Calculations on NbMoRh6 (space group P-6m2, hexagonal) with r²SCAN yield an atomic volume of 14.3 Å³ per atom.
Calculations on ReRu (space group R-3m, rhombohedral) with SevenNet-l3i5 (machine-learned potential) yield an atomic volume of 14.5 Å³ per atom.
In experiments on unstrained NaScO2 (R-3m), the volume is 11.77 Å³/atom (diffraction). With rev-vdW-DF2, we obtain for O3-NaScO2 (+3% isotropic strain within the (0001) plane) an atomic volume of 12.3 Å³ per atom.
With GGA-PBEsol, we obtain for Y3Sc2GaN6 (space group P3m1, trigonal) an atomic volume of 12.4 Å³ per atom.
With MACE-MPA-0 (machine-learned potential), we obtain for Ge9Si5 (space group R3m) (-1.6% biaxial strain in the (0001) plane) an atomic volume of 21.7 Å³ per atom.
Calculations on HfNi12Ga3 (space group P4/mmm, tetragonal) (-1% isotropic strain within the (001) plane) with LDA yield an atomic volume of 10.9 Å³ per atom.
With PET-OMat-S (machine-learned potential), we obtain for ordered GaP0.25As0.75 (space group R3m, rhombohedral) an atomic volume of 23.1 Å³ per atom.
As measured, unstrained V2O3 (R-3c) has a volume of 9.88 Å³/atom (diffraction). Calculations on V2O3 (space group R-3m, rhombohedral) (+1.6% isotropic strain within the (0001) plane) with GGA-PBEsol yield an atomic volume of 18.1 Å³ per atom.
With MACE-MPA-0 (machine-learned potential), we obtain for Cs2KInI6 (space group Fm-3m) (+2.4% biaxial strain in the (001) plane) an atomic volume of 52.7 Å³ per atom.
With GGA-PBE, we obtain for Ru5Ni (space group P-3m1, trigonal) an atomic volume of 13.4 Å³ per atom.
Measurements on unstrained ScAlO3 (Pnma) find a volume of 9.30 Å³/atom (293 K, diffraction). With rigid-ion Morse (force field), we obtain for orthorhombic perovskite ScAlO3 (+1.5% strain applied along the [001] axis) an atomic volume of 9.6 Å³ per atom.
Experimentally, unstrained Fe2O3 (C2/c) has a volume of 10.07 Å³/atom (293 K, diffraction). With rigid-ion Morse (force field), we obtain for Fe2O3 (space group R-3c) (+2% biaxial strain in the (0001) plane) an atomic volume of 9.7 Å³ per atom.
With GGA-PBEsol, we obtain for AlGaO3 (space group R3c, rhombohedral) an atomic volume of 9.1 Å³ per atom.
Calculations on Sb2SSeTe (space group R3m, rhombohedral) (-0.75% isotropic strain within the (0001) plane) with rVV10 yield an atomic volume of 28.7 Å³ per atom.
With r²SCAN+rVV10, we obtain for HfMo5CN5 (space group P3m1, trigonal) an atomic volume of 10.3 Å³ per atom.
Calculations on CdHgZnS3 (space group Imm2) with PET-MAD-S 1.6 (machine-learned potential) yield an atomic volume of 23.5 Å³ per atom.
Calculations on In3P2As (space group Pmm2, orthorhombic) (-2% isotropic strain within the (001) plane) with r²SCAN yield an atomic volume of 26.1 Å³ per atom.
Calculations on ordered Mg2Si0.5Ge0.5 (space group R-3m, rhombohedral) (+1.6% isotropic strain within the (0001) plane) with LDA yield an atomic volume of 21.6 Å³ per atom.
Calculations on GaB3N2P2 (space group P3m1, trigonal) with LDA yield an atomic volume of 11.6 Å³ per atom.
Measurements on unstrained Bi2Se3 (R-3m) find a volume of 28.38 Å³/atom (diffraction). Calculations on rhombohedral Bi2Se3 (space group R-3m, rhombohedral) (+2% isotropic strain within the (0001) plane) with PET-OMat-S+D3(BJ) (machine-learned potential) yield an atomic volume of 28.9 Å³ per atom.
Calculations on TaNbO5 (space group Pmn21, orthorhombic) with MACE-MPA-0 (machine-learned potential) yield an atomic volume of 14.4 Å³ per atom.
In the lab, Cu3Sn (Pmmn) shows a volume of 14.05 Å³/atom (diffraction). With GGA-PBE, we obtain for ε-Cu3Sn (space group Pmmn) an atomic volume of 14.7 Å³ per atom.
Calculations on Pb2ZrTiO6 (space group P4mm) with GGA-PBEsol yield an atomic volume of 13.5 Å³ per atom.
As measured, SnO2 (P42/mnm) has a volume of 11.97 Å³/atom (diffraction). Calculations on SnO2 (space group P42/nmc, tetragonal) with rigid-ion Morse (force field) yield an atomic volume of 11.8 Å³ per atom.
Calculations on ordered Hg0.5Zn0.5Se0.5Te0.25S0.25 (space group P3m1, trigonal) with Stillinger-Weber (force field) yield an atomic volume of 25.8 Å³ per atom.
Calculations on TaP (space group P-6m2, hexagonal) with optB88-vdW yield an atomic volume of 16.0 Å³ per atom.
Calculations on ordered Si0.25Ge0.75 (space group P-6m2, hexagonal) with GFN1-xTB (tight binding) yield an atomic volume of 23.7 Å³ per atom.
With Stillinger-Weber (force field), we obtain for HgZn2S2Se (space group Imm2, orthorhombic) an atomic volume of 22.5 Å³ per atom.
Calculations on ordered MnSe0.5Te0.5 (space group C222, orthorhombic) (+1% strain applied along the [001] axis) with MACE-MPA-0+D3(BJ) (machine-learned potential) (remark: doubtful) yield an atomic volume of 28.2 Å³ per atom.
In experiments on unstrained HfO2 (P21/c), the volume is 11.53 Å³/atom (diffraction). Calculations on HfO2 (space group P42/nmc) (+2.4% uniaxial strain along [001]) with AM05 yield an atomic volume of 11.1 Å³ per atom.
Calculations on ordered MoS1.25Se0.75 (space group Pm, monoclinic) (-0.8% isotropic strain within the (001) plane) with PBE+D3(BJ) yield an atomic volume of 18.0 Å³ per atom.
In experiments on ZnS (R3m), the volume is 19.85 Å³/atom (15-layer polytype, diffraction). With GGA-PBEsol, we obtain for 15R-ZnS (space group R3m) (started as R3m (form 2)) an atomic volume of 19.1 Å³ per atom.